Computed values

Co1 In1 Ni1 (space group P3m1) by PBE => average DOS within approximately ±0.2 eV of the Fermi level 0.938 states/eV per atom, spin polarisation of the electronic states near the Fermi level -45.61 %, largest local magnetic moment (spin contribution) 1.107 Bohr magnetons
Sr2FeCoO6 (space group Fm-3m) by LDA => E_form -2.22 eV/atom
Hf1 Se8 Sn2 Zr1, sheet, both in-plane lattice constants changed by -1.5% by LDA (VWN) (remark: doubtful) => average DOS within approximately ±0.2 eV of the Fermi level 0.196 states/eV per atom
SiGe15 (space group P3m1) by GFN1-xTB (tight binding) => volume 24.2 Å³/atom
In1 N2 Y1 (space group P4/mmm), using the YScN2 cell parameters by PET-OMat-S (machine-learned potential) => bulk modulus K 187 GPa
Mg1 S1 Se1 Sn1 (space group R3m) by PET-OMAD-S (machine-learned potential) => volume 22.1 Å³/atom
Hf2 S6 Sn1 (space group P-3m1) by PBE => calculated lowest direct band-gap energy E_dir 1.708 eV
Fe1 Ni1 (space group Pm-3m) by vdW-DF-cx => volume 11.1 Å³/atom [lab value: Fe1 Ni1 (P4/mmm): volume = 11.49 Å³/atom (diffraction)]